Simulation summary

Crystal & Space group & Case & Functional & Remark & Result & experiment \\
\hline
hexagonal perovskite Ba5Nb4O15 & - & - & LDA & - & theoretical largest eigenvalue gap in the neighborhood of the Fermi level 2.716 eV; theoretical energy separation between the highest filled and lowest empty states 2.716 eV & optical gap = 3.91 eV (at an unstated temperature, from the onset of diffuse reflectance, on a powder) \\
Sn2Ge5Se2Te5 & Cm & S substituting for Se (next to 6 Ge), 1 in 6 & HSE06 & - & theoretical largest eigenvalue gap in the neighborhood of the Fermi level 0.702 eV; theoretical energy separation between the highest filled and lowest empty states 0.702 eV & - \\
MgSn2ZnO4 & Pm & - & HSE06+D3(BJ) & - & theoretical largest eigenvalue gap in the neighborhood of the Fermi level 2.282 eV; theoretical energy separation between the highest filled and lowest empty states 2.282 eV & - \\
ZnAl2O4 spinel & Fd-3m & Nb substituting for Zn, 1 in 8 & HSE06 & doubtful: the moment doesn't fit the electron count, so bands are partly filled on this k-mesh & theoretical largest eigenvalue gap in the neighborhood of the Fermi level 4.306 eV; theoretical energy separation between the highest filled and lowest empty states 0.000 eV; net μ_spin per cell 2.75 μ_B; maximum local spin moment 1.942 μ_B & - \\
Ga2AlB2P5 & Cm & Sn substituting for Ga (site 2 of 2), 1 in 10 & HSE06 & - & theoretical largest eigenvalue gap in the neighborhood of the Fermi level 1.307 eV; theoretical energy separation between the highest filled and lowest empty states 0.000 eV & - \\
monoclinic CaInO2Cl & C2/m, no. 12 & neutral Cl vacancy defect (VCl), supercell size: 30 atoms & HSE06 & - & theoretical largest eigenvalue gap in the neighborhood of the Fermi level 3.791 eV; theoretical energy separation between the highest filled and lowest empty states 0.000 eV & - \\
rhombohedral CsCrTe2 & R3m, no. 160 & neutral Te vacancy defect (VTe) (site 1 of 2), supercell size: 28 atoms & HSE06 & - & theoretical largest eigenvalue gap in the neighborhood of the Fermi level 0.555 eV; theoretical energy separation between the highest filled and lowest empty states 0.000 eV; net μ_spin per cell 23 μ_B; maximum local spin moment 3.717 μ_B & - \\
monoclinic NaAuSe2 & P21/c, no. 14 & neutral O at an interstitial site (O_i), supercell size: 32 atoms & HSE06 & - & theoretical largest eigenvalue gap in the neighborhood of the Fermi level 1.550 eV; theoretical energy separation between the highest filled and lowest empty states 1.550 eV & - \\
baddeleyite (zirconia) & - & Mo substituting for Zr (MoZr), 1 out of 8 & DD-RSH-CAM & doubtful & theoretical largest eigenvalue gap in the neighborhood of the Fermi level 4.471 eV & undoped ZrO2 (P21/c): band gap = 5.5 eV \\
triclinic Cd4Sn5GeO16 & P-1, no. 2 & neutral O vacancy defect (VO) (site 5 of 8), supercell size: 26 atoms & DD-RSH-CAM+SOC & - & theoretical largest eigenvalue gap in the neighborhood of the Fermi level 2.799 eV; theoretical energy separation between the highest filled and lowest empty states 2.799 eV & - \\
karrooite (MgTi2O5) & Cmcm & Cd substituting for Ti, 1 in 12 & HSE06 & - & theoretical largest eigenvalue gap in the neighborhood of the Fermi level 2.075 eV; theoretical energy separation between the highest filled and lowest empty states 1.053 eV; net μ_spin per cell 2 μ_B; maximum local spin moment 0.605 μ_B & undoped MgTi2O5 (pseudobrookite, Cmcm): band gap = 3.4 eV \\
monoclinic iodine (I) & P2/c, no. 13 & neutral single vacancy (VI) (site 2 of 2), supercell size: 32 atoms & HISS & doubtful & theoretical largest eigenvalue gap in the neighborhood of the Fermi level 0.671 eV & undoped I (Cmce): band gap = 1.3 eV \\
monoclinic CsAuCdSe2 & C2/m, no. 12 & neutral Cd vacancy defect (VCd), supercell size: 30 atoms & HSE06 & - & theoretical largest eigenvalue gap in the neighborhood of the Fermi level 2.238 eV; theoretical energy separation between the highest filled and lowest empty states 0.041 eV; maximum local spin moment 0.284 μ_B & - \\
tetragonal CdHgZn2S4 & I-4, no. 82 & neutral Hg on the Cd site (HgCd), supercell size: 32 atoms & HSE06 & - & theoretical largest eigenvalue gap in the neighborhood of the Fermi level 1.965 eV; theoretical energy separation between the highest filled and lowest empty states 1.965 eV & - \\
monoclinic Cu2ZnSiS2Te2 & C2, no. 5 & Se substituting for Te (SeTe), 1 out of 8 & HSE12+SOC & - & theoretical largest eigenvalue gap in the neighborhood of the Fermi level 2.055 eV; theoretical energy separation between the highest filled and lowest empty states 2.055 eV & - \\
In8P7Sb & R3m & neutral Sb-on-P antisite (site 6 of 7), 48-atom cell & CAM-B3LYP & - & theoretical largest eigenvalue gap in the neighborhood of the Fermi level 2.166 eV; theoretical energy separation between the highest filled and lowest empty states 2.166 eV & - \\
monoclinic MgMnBi2S4Br2 & C2/m, no. 12 & - & SCAN0 & not the ground state & theoretical largest eigenvalue gap in the neighborhood of the Fermi level 3.193 eV; theoretical energy separation between the highest filled and lowest empty states 3.193 eV; maximum local spin moment 4.553 μ_B & - \\
cubic perovskite strontium metasilicate & - & - & PBEsol+SOC & - & theoretical largest eigenvalue gap in the neighborhood of the Fermi level 2.971 eV; theoretical energy separation between the highest filled and lowest empty states 2.971 eV & - \\
monoclinic Na3InP2O8 & C2/m, no. 12 & - & HISS & - & theoretical largest eigenvalue gap in the neighborhood of the Fermi level 6.639 eV; theoretical energy separation between the highest filled and lowest empty states 6.639 eV & - \\
rhombohedral MgIn2SnO6 & R3, no. 146 & - & PBEsol+D3(BJ) & - & theoretical largest eigenvalue gap in the neighborhood of the Fermi level 1.736 eV; theoretical energy separation between the highest filled and lowest empty states 1.736 eV & - \\
orthorhombic B3P2As & Pmm2, no. 25 & - & PBEsol & - & theoretical largest eigenvalue gap in the neighborhood of the Fermi level 0.985 eV; theoretical energy separation between the highest filled and lowest empty states 0.985 eV & - \\
hexagonal Cs2Ni3S4 & P63/mmc, no. 194 & Se substituting for S (SeS) (site 1 of 2), 1 out of 16 & HSE06 & - & theoretical largest eigenvalue gap in the neighborhood of the Fermi level 2.248 eV; theoretical energy separation between the highest filled and lowest empty states 2.248 eV & - \\
PbSe2 & I4/mcm & Ti substituting for Pb, 1 in 8 & HSE06 & - & theoretical largest eigenvalue gap in the neighborhood of the Fermi level 0.335 eV; theoretical energy separation between the highest filled and lowest empty states 0.000 eV & - \\
monoclinic MgY2ZrO6 & P21/c, no. 14 & neutral O vacancy defect (VO) (site 3 of 3), supercell size: 40 atoms & r2SCAN & - & theoretical largest eigenvalue gap in the neighborhood of the Fermi level 3.310 eV; theoretical energy separation between the highest filled and lowest empty states 1.558 eV & - \\